DFT results

Task: estimate the r2SCAN result for Lu2Ni2Zn in Immm.
Answer: cell volume per atom 17.2 Å³/atom

Q: What does r2SCAN give for Y2Pt7Al12 in P-6, No. 174?
A: The cell volume per atom is 16.7 Å³/atom.

Task: estimate the r2SCAN result for Sr8Rh16B16O in C2, No. 5 (spin polarization neglected).
Answer: cell volume per atom 14.8 Å³/atom

Task: estimate the HSE06 result for Ag2HgSnSeS3 in P1, No. 1.
Answer: cell volume per atom 25.8 Å³/atom

Q: What does r2SCAN give for Ba24BiSc23O60 in Pm, No. 6?
A: The cell volume per atom is 15.7 Å³/atom.

Task: estimate the r2SCAN+rVV10 result for Mg2HgCdSe4 in P-4m2.
Answer: cell volume per atom 27.4 Å³/atom

Q: What does r2SCAN+rVV10 give for YCoAl2 in Cmcm, No. 63?
A: The cell volume per atom is 17.5 Å³/atom.

Task: estimate the PBEsol result for Sc6AsSe5 in C2/m, No. 12.
Answer: cell volume per atom 19.7 Å³/atom

Task: estimate the HSEsol result for ilmenite-type ZnTiO3 in R-3.
Answer: cell volume per atom 10.0 Å³/atom

Q: What does r2SCAN give for chalcopyrite CuGaSe2?
A: The cell volume per atom is 21.8 Å³/atom.
In experiments on it, the volume is 21.76 Å³/atom (293 K, diffraction).

Task: estimate the r2SCAN result for rutile SnO2 in P42/mnm.
Answer: cell volume per atom 12.1 Å³/atom
Experimentally, it has a volume of 11.91 Å³/atom (diffraction).

Task: estimate the r2SCAN result for MgNb3Ru4 in I4/mmm, No. 139.
Answer: cell volume per atom 15.4 Å³/atom